DFT results

Np$_2$Te$_5$ (space group P4$_2$/nmc) | rVV10 | near-Fermi-level density of states (DOS, window half-width ≈ 0.4 eV): 1.248 states/eV per atom | spin polarisation of the electronic states near the Fermi level: 80.63 %
Ba$_2$RuBiO$_6$ (space group Fm$\bar{3}$m) | PBEsol+SOC (remark: not the ground state) | net spin moment: 0.30 Bohr magnetons per atom
BaInVF$_6$ (space group P312) | SevenNet-l3i5 (machine-learned potential) | C$_{11}$: 13.66 GPa | C$_{12}$: 62.25 GPa | C$_{13}$: 9.66 GPa | C$_{33}$: 14.69 GPa | C$_{44}$: 5.37 GPa
Sr$_3$Zn$_6$Ga$_3$PbGe$_2$ (space group Fmm2) | r²SCAN | lattice constant a: 6.179 angstrom | unit-cell parameter b: 18.59 angstrom | length of lattice vector c: 11.00 angstrom | calculated density: 6.393 g/cm³ | average nearest-neighbor distance: 2.722 angstrom
PdPtNi$_2$Si$_4$ (space group P1), P1 configuration, 67% heteroatomic pairs | LAK | near-Fermi-level density of states (DOS, window half-width ≈ 0.4 eV): 0.293 states/eV per atom
Pd$_2$Pt$_6$In (space group Imm2), (100) plane strained biaxially by +1.5% | r²SCAN+SOC | near-Fermi-level density of states (DOS, window half-width ≈ 0.2 eV): 0.954 states/eV per atom
PbGe$_3$SSe$_3$ (space group Cm), -2.25% strain applied along the [010] axis | GGA-PBEsol | energy relative to the unstrained structure: 2.694 meV atom⁻¹ | longitudinal stress in uniaxial tension (+) or compression (−): -1.638 GPa
La4In2O (space group I4/mmm) | MACE-MPA-0 (machine-learned potential) | bulk modulus K: 52 GPa
HfRuGe (space group Pnma) | HSE | near-Fermi-level density of states (DOS, window half-width ≈ 0.4 eV): 0.182 states/eV per atom
Ca$_2$PtO$_4$ (space group Cmmm) | MACE-MPA-0 (machine-learned potential) (remark: without LO-TO splitting) | highest optical phonon frequency at Γ: 521 cm-1
C$_6$H$_8$O$_4$ (space group P1), at a pressure of 4 GPa | r²SCAN+D3(BJ) (remark: doubtful: the cell's symmetry or starting geometry may have kept it from a lower structure) | harmonic average of the effective mass of holes over crystal directions: 4.312 m_e
Pt$_3$PdSe$_8$ (space group R$\bar{3}$m), shear strain of +3.6% between the [11$\bar{2}$0] and [0001] directions | HSE06+D3(BJ) | near-Fermi-level density of states (DOS, window half-width ≈ 0.4 eV): 0.066 states/eV per atom
NbAg$_2$ (space group P6/mmm) | r²SCAN | V/N: 17.1 Å3/atom
CaAsF (space group Cmcm) | PBEsol+D3(BJ) (remark: doubtful: it includes the strain energy of another functional's geometry) | enthalpy of formation: -2.30 eV atom⁻¹
La$_4$PdCuZn$_2$ (space group P$\bar{6}$m2) | vdW-DF2 | enthalpy of formation: -0.37 eV atom⁻¹
Hf3ScP4 (space group P3m1) | r²SCAN | V/N: 18.2 Å3/atom
HfZr2S2Se4 (space group P3m1) | rev-vdW-DF2 | V/N: 24.1 Å3/atom
tetragonal SrRuO$_3$ (space group I4/mcm) | HSE | near-Fermi-level density of states (DOS, window half-width ≈ 0.2 eV): 0.180 states/eV per atom | spin polarisation of the electronic states near the Fermi level: -99.98 % | largest on-site spin moment: 1.132 μ_B; vs measured: SrRuO3 (Pnma): ordered moment = 1.4 μB (for Ru, neutron powder diffraction)
KIBr (space group Cm) | GGA-PBEsol | V/N: 40.8 Å3/atom
AuRhGeS4 (space group Imma) | r²SCAN | conduction-band effective mass: 0.35 m_e
HfCuSi$_2$ (space group P4/nmm) | HISS | calculated band gap E$_g$: 0.00 eV
Cd$_2$SnO$_4$ (space group Fddd) | DFT-LDA | conduction-band effective mass: 0.13 m_e; vs measured: Cd2SnO4 (phase not stated): electron mass = 0.11 m_e (film, 4.7e+19 carriers per cm³, degenerate n-type, varies with carrier density)
CdSnO3 (space group Pnma) | r²SCAN | V/N: 12.2 Å3/atom
MnGa4 (space group Im-3m), +2% biaxial strain in the (110) plane | DFT-LDA (remark: not the ground state) | V/N: 16.7 Å3/atom